AM05 predicts that CdZnO2 in P4/mmm has a volume of 11.6 Å³ per atom. GGA-PBEsol predicts that In2Sn in Fm-3m (on the lattice of Mg2Sn) (remark: doubtful) has a density of states within about 0.2 eV of the Fermi level of 0.203 states/eV per atom. HSE06@PBE gives Al7P3As4 in C2 (+2% biaxial strain in the (001) plane) a theoretical smallest direct gap of 2.343 eV. DFT-LDA predicts that Mg2SSe in P3m1 (remark: without LO-TO splitting) has a highest zone-center phonon frequency of 340 cm⁻¹. SCAN gives B2 AuMg a volume of 16.8 Å³ per atom. As measured, AuMg (Pm-3m) has a volume of 17.31 Å³/atom (diffraction). GGA-PBEsol predicts that alpha-Si3N4 in P31c (-1.2% biaxial strain in the (0001) plane) has a static dielectric constant of 8.2. In experiments on unstrained Si3N4 (α, P31c), the static permittivity is 7.68 (CVD, at 35 GHz, density 3.15 g/cm3). GGA-PBEsol predicts that WMoO6 in P2_1 (+0.8% biaxial strain in the (001) plane) has a volume of 14.0 Å³ per atom. r²SCAN gives Cs2VF5 in Cmcm a net magnetic moment of 0.25 μB per atom. GGA-PBEsol predicts that Ta2O5 in I4/mmm (remark: without LO-TO splitting) has a highest zone-center phonon frequency of 1044 cm⁻¹. GGA-PBEsol predicts that a 2D sheet of Bi2Se2Te has an electron affinity of 4.93 eV. TPSS gives rocksalt ZnS (remark: doubtful: it includes the strain energy of another functional's geometry) an energy relative to the P63mc (form 1) structure of 229.3 meV/atom. HSE06@PBE predicts that r-BN in R3m has a theoretical band gap of 5.36 eV. As measured, it has an optical gap of 5.95 eV (3-layer polytype, 8 K, micro-photoluminescence). r²SCAN gives Ta2Br in C2/m (on the lattice of Ta2Cl) a density of states within about 0.2 eV of the Fermi level of 0.635 states/eV per atom and a mean Fermi velocity of 4.307 10⁵ m/s. rVV10 predicts that AlCl3 in R-3 (remark: doubtful) has a mean electron effective mass of 0.47 electron masses. PET-MAD-S 1.6 (machine-learned potential) gives WRh in P4/mmm an elastic constant C44 of 149.7 GPa, a Poisson's ratio (Hill average) of 0.314, a longitudinal speed of sound in a polycrystal of 5.190 km/s, a transverse speed of sound in a polycrystal of 2.703 km/s and an elastic Debye temperature of 368.2 K. r²SCAN gives a 2D sheet of HgVSe2S (on the lattice of HgPSe2S) an ionization potential of 5.58 eV. r²SCAN predicts that a 2D sheet of Bi2Te3 has a theoretical band gap of 1.24 eV. GGA-PBE gives GaIn in R-3m a density of states within about 0.2 eV of the Fermi level of 0.384 states/eV per atom and a mean Fermi velocity of 13.37 10⁵ m/s. PBE0 gives alpha-CuInSe2 a theoretical band gap of 1.05 eV. When CuInSe2 (I-42d) is measured, the band gap is 0.99 eV (chalcopyrite). vdW-DF-C09 predicts that TaNb2PO10 in Pm has a formation energy of -2.54 eV per atom. GGA-PBEsol predicts that Sr2In2GaPb in P3m1 has a density of states within about 0.2 eV of the Fermi level of 0.538 states/eV per atom. GGA-PBE predicts that SnGeO4 in Cmmm (remark: without LO-TO splitting) has a highest zone-center phonon frequency of 744 cm⁻¹. GGA-PBE predicts that CdMgSTe in R3m (+2% biaxial strain in the (10-10) plane) (remark: doubtful) has a mean electronic relative permittivity of 6.458 and a long-wavelength refractive index (mean over directions) of 2.541. GGA-PBE predicts that Ti2Mo2CN in I-4m2 (-1.2% biaxial strain in the (100) plane) has a density of states within about 0.2 eV of the Fermi level of 0.813 states/eV per atom, an energy relative to the unstrained cell of 4.165 meV/atom and a mean in-plane stress, positive in tension of -4.400 GPa.